Calculated properties

Q: What does r²SCAN+D3(BJ) give for ordered EuGa₀.₅Al₀.₅ (R3m) (remark: doubtful: it relaxed to a cell whose proportions differ from the given one's by over 8%)?
A: The DOS within ~0.2 eV of EF is 1.004 states/eV per atom, the Fermi velocity averaged over the Fermi surface is 2.087 10⁵ m/s, the spin polarisation of the electronic states near the Fermi level is 60.59 %, the modulus of rigidity (Hill average) is 20.80 GPa, the VRH-averaged elastic modulus E is 50.09 GPa and the single-crystal elastic constant C11 is 86.62 GPa.

Q: What does PET-OMat-S+D3(BJ) (machine-learned potential) give for wurtzite BP (P6₃mc) (ε_[112̄0] = +1%, uniaxial)?
A: The average κL at 300 K is 404.6 W m-1 K-1, the basal-plane (⊥ c) lattice thermal conductivity at T = 300 K is 425.5 W m-1 K-1, the lattice thermal conductivity κL along c at 300 K is 362.8 W m-1 K-1 and the lattice thermal conductivity (κxx + κyy + κzz)/3 at 300 K with one isotope per element is 442.6 W m-1 K-1.
In experiments on unstrained BP (F-43m), the thermal conductivity is 350 W/(m K) (300 K). In experiments on unstrained BP (zincblende, F-43m), the thermal conductivity is 4.6 W/(cm K).

Task: estimate the r2SCAN meta-GGA result for Rb₃K₃Hg₃Te₂Se (Imm2) (pressure: 4 GPa) (remark: without LO-TO splitting).
Answer: highest optical phonon frequency at Γ 148 cm-1

Q: What does PET-OMAD-S (machine-learned potential) give for Ta₂V₅ (I4/mmm)?
A: The volume is 14.3 Å^3/atom.

Task: estimate the DFT (PBEsol) result for Mg₆Ir₂Rh (P3̄m1).
Answer: lowest q = 0 optical phonon frequency ν_opt (minus sign if imaginary) 67.28 cm-1, phonon contribution to the basal-plane electrical resistivity at 300 K 8.707 μΩ cm, c-axis electron-phonon resistivity at 300 K 13.22 μΩ cm, e-ph coupling constant 0.199 and conduction-electron mean free path at 300 K 16.31 nm

Q: What does DFT (PBEsol) give for ZrRuRhZn (Pmmm)?
A: The DOS within ~0.2 eV of EF is 0.583 states/eV per atom, the Fermi velocity averaged over the Fermi surface is 3.864 10⁵ m/s, the modulus of rigidity (Hill average) is 77.19 GPa, the VRH-averaged elastic modulus E is 205.0 GPa, the unscreened plasma energy averaged over polarisation directions is 4.669 eV and the direction-averaged resistivity scaling figure of merit (ρ0λ) is 11.56 10⁻¹⁶ Ω m².

Q: What does LAK give for CdSiTeO₆ (P312)?
A: The CBM effective mass is 0.33 m₀.

Task: estimate the HSE06 hybrid DFT result for Y₂ZrAg₃ (P3̄m1) (cell parameters taken from Y₂ZrRh₃).
Answer: DOS within ~0.2 eV of EF 0.760 states/eV per atom

Task: estimate the AFQMC result for RbKNaF₃ (Imm2).
Answer: atomization energy per atom 3.729 eV per atom

Q: What does HSE06 hybrid DFT give for Sn7Ge3PbSi (P3m1)?
A: The computed bandgap energy is 0.00 eV.

Task: estimate the MACE-MPA-0 (machine-learned potential) result for alpha-Sn (ε_biax = -2.4% in the (001) plane).
Answer: elastic strain energy 5.583 meV per atom and mean in-plane stress (negative in compression) -1.051 GPa

Task: estimate the r²SCAN0 result for CaSc₂ZrO₆ (R3) (shear strain of +1.2% between the [112̄0] and [0001] directions).
Answer: computed min. direct gap 7.331 eV

Q: What does DFT (PBEsol) give for ordered In₀.₈Ga₀.₂As₀.₂Sb₀.₈ (Imm2) (remark: without LO-TO splitting)?
A: The highest optical phonon frequency at Γ is 205 cm-1.

Task: estimate the DFT (PBEsol) result for BeAl₂Te₄ (I4̄).
Answer: static dielectric constant 10.4

Q: What does DFT (PBEsol) give for Sc₄Ga₂N (I4/mmm)?
A: The lowest q = 0 optical phonon frequency ν_opt (minus sign if imaginary) is 117.0 cm-1.

Q: What does r2SCAN meta-GGA give for In₃SbTe₂ (P3̄m1)?
A: The c-axis resistivity–mean free path product is 18.49 10⁻¹⁶ Ω m².

Task: estimate the HSE06 hybrid DFT result for RuSi2Al6 (P-62m).
Answer: computed bandgap energy 0.00 eV

Task: estimate the HISS result for Nb₂VAlN₂ (Imm2) (remark: doubtful: the average over energy may be far from the value at the Fermi level itself, and can even change the other way).
Answer: DOS within ~0.2 eV of EF 0.384 states/eV per atom

Task: estimate the HSE06 hybrid DFT result for PtAu₅ (Cmmm) (ε_biax = -3.6% in the (100) plane).
Answer: volume 16.8 Å^3/atom

Q: What does PET-OMAD-S (machine-learned potential) give for In3GaAlP5 (R3m)?
A: The modulus of rigidity (Hill average) is 33.96 GPa, the VRH-averaged elastic modulus E is 87.74 GPa, the single-crystal elastic constant C11 is 120.3 GPa, the single-crystal elastic constant C12 is 46.62 GPa, the single-crystal elastic constant C13 is 40.55 GPa and the single-crystal elastic constant C33 is 136.4 GPa.

Task: estimate the DFT (PBEsol) result for ZrGaIn₂ (I4/mmm).
Answer: lowest q = 0 optical phonon frequency ν_opt (minus sign if imaginary) 88.36 cm-1

Q: What does DFT (PBEsol) give for ordered Cd₀.₆₂₅Hg₀.₁₂₅Zn₀.₂₅Te (P3m1)?
A: The single-crystal elastic constant C13 is 28.28 GPa, the single-crystal elastic constant C33 is 78.66 GPa, the single-crystal elastic constant C44 is 12.59 GPa, the Poisson's ratio (Hill) is 0.342, the longitudinal acoustic velocity (polycrystalline average) is 3.212 km s⁻¹ and the transverse elastic wave velocity in the polycrystal is 1.575 km s⁻¹.

Task: estimate the SCAN result for LiAlSi₂O₆ (C222).
Answer: computed bandgap energy 5.56 eV

Q: What does PET-OMat-S (machine-learned potential) give for Rb₂KInI₄ (P2/m)?
A: The volume is 48.8 Å^3/atom.